We ran DFT-PBE on LiPt (space group P6̄m2) and found that its mean Fermi velocity is 8.673 10⁵ m/s.

We ran DFT (r2SCAN) on Ru3Ag (space group P4/mmm) and found that its resistivity times mean free path, ρλ (mean over directions) is 5.124 10⁻¹⁶ Ω m², its resistivity times mean free path, ρλ (in the basal plane) is 4.149 10⁻¹⁶ Ω m², its resistivity times mean free path, ρλ (along c) is 9.669 10⁻¹⁶ Ω m², its Poisson's ratio (Hill average) is 0.300, its longitudinal speed of sound in a polycrystal is 5.622 km/s and its transverse speed of sound in a polycrystal is 3.004 km/s.

We ran DFT-PBEsol on TiSi₃C₄ (space group P3m1) (remark: without LO-TO splitting) and found that its highest zone-center phonon is 853 cm-1.

We ran DFT-PBEsol on A15 Mo3Al (space group Pm-3n) (at 12 GPa) and found that its volume is 14.2 Å³/atom.

We ran PET-OMAD-S (machine-learned potential) on NbMo₃ (space group Fm3̄m) and found that its volume is 15.8 Å³/atom.

When ordered In₀.₅Ga₀.₅O (space group R3̄m) is calculated with DFT-PBEsol, the density is 7.079 g/cm³, the mean distance to the nearest neighbour is 2.067 Å, the lattice constant a is 2.995 Å, the lattice constant c is 19.61 Å and the mean distance from the In site to its 2 nearest neighbours is 2.255 Å.

When CsBr₂F (space group P4/mmm) (+3% biaxial strain in the (001) plane) is calculated with HSE06@PBE, the calculated band gap is 3.16 eV.

In the lab, Cu (Fm-3m) shows a volume of 11.81 Å³/atom (diffraction). We ran DFT-PBEsol on copper and found that its volume is 11.4 Å³/atom.

We ran MACE-MPA-0 (machine-learned potential) on B1 columbium carbide (+2% biaxial strain in the (001) plane) and found that its energy relative to the unstrained cell is 19.52 meV/atom and its mean in-plane stress, positive in tension is 12.99 GPa.

In the lab, Nb3Sb (Pm-3n) shows a = 5.263 Å (β-W) and a density of 9.126 g/cm³ (β-W). We ran DFT-PBEsol on Nb₃Sb (space group Pm3̄n) and found that its lattice constant a is 5.237 Å, its density is 9.261 g/cm³ and its mean distance to the nearest neighbour is 2.696 Å.

We ran DFT-PBEsol on L12 PdCu₃ (space group Pm3̄m) (-0.8% biaxial strain in the (001) plane) (remark: doubtful) and found that its mean Fermi velocity is 6.977 10⁵ m/s.

When NaCdSi (space group P4/nmm) is calculated with DFT (LDA), the volume is 21.6 Å³/atom.

When TaSiGe₂ (space group R3̄m) is calculated with DFT-PBEsol, the bulk modulus is 115 GPa.

When InGa₂Sb₃ (space group I4̄m2) is calculated with DFT-PBE, the elastic constant C44 is 31.10 GPa, the Poisson's ratio (Hill average) is 0.258, the Vickers hardness (empirical estimate) is 3.731 GPa, the longitudinal speed of sound in a polycrystal is 3.755 km/s, the transverse speed of sound in a polycrystal is 2.145 km/s and the elastic Debye temperature is 223.7 K.

We ran DFT-PBE on WMo₂Pt (space group P4/mmm) and found that its formation energy is -0.07 eV/atom.

When titanium monosilicide (space group Fm3̄m) is calculated with PW91, the volume is 16.6 Å³/atom.

We ran SevenNet-0+D3(BJ) (machine-learned potential) on common salt (+0.75% biaxial strain in the (001) plane) and found that its energy relative to the unstrained cell is 0.517 meV/atom and its mean in-plane stress, positive in tension is 0.496 GPa.

We ran PET-OMat-S (machine-learned potential) on TiMoSi (space group P3m1) and found that its shear modulus (Hill average) is 29.21 GPa, its Young's modulus (Hill average) is 81.83 GPa, its elastic constant C11 is 177.3 GPa, its elastic constant C12 is 97.69 GPa, its elastic constant C13 is 122.5 GPa and its elastic constant C33 is 219.0 GPa.

When SrGaGeH (space group P3m1) (+1.5% biaxial strain in the (0001) plane) is calculated with HSE06@PBE, the calculated band gap is 0.80 eV.

Experiment gives unstrained Li2CN2 (I4/mmm) a volume of 11.78 Å³/atom (diffraction). When dilithium cyanamide (space group I4/mmm) (+1% uniaxial strain along [001]) is calculated with DFT-PBEsol, the volume is 11.6 Å³/atom.

As measured, unstrained Nb (Im-3m) has a volume of 18.07 Å³/atom (diffraction). When columbium (+1.5% biaxial strain in the (001) plane) is calculated with MACE-MPA-0 (machine-learned potential), the volume is 18.5 Å³/atom.

Measurements on ZnO (zinc blende, F-43m) at ambient pressure find a band gap of 3.27 eV. We ran DFT-PBE on ZnO (space group F-43m) (at 3 GPa) and found that its calculated smallest direct gap is 0.745 eV.

When rock-salt scandium monoantimonide (space group Fm3̄m) is calculated with PET-OMat-S (machine-learned potential), the shear modulus (Hill average) is 31.73 GPa, the Young's modulus (Hill average) is 81.67 GPa, the elastic constant C11 is 144.8 GPa, the elastic constant C12 is 23.36 GPa, the elastic constant C44 is 19.91 GPa and the Poisson's ratio (Hill average) is 0.287.

Experiment gives AuGa2 (Fm-3m) a Debye temperature of 192 K (calorimetric, specific heat at 1.4-4.2 K). When fluorite-type AuGa₂ is calculated with DFT (r2SCAN), the elastic Debye temperature is 173.2 K.